Computed values

At the GW (G₀W₀@PBE) level, As2Te2Se [No. 160] (remark: doubtful) shows a calculated band gap of 0.27 eV. In the lab, As2Te2Se (amorphous) shows an optical gap of 0.83 eV (298 K, glass; edge at 15% transmission, 0.178 cm thick (absorption about 8 cm-1), optical transmission).
At the GW (G₀W₀@PBE) level, cubic aluminum arsenide shows a calculated band gap of 2.06 eV. In experiments on it, the band gap is 2.16 eV.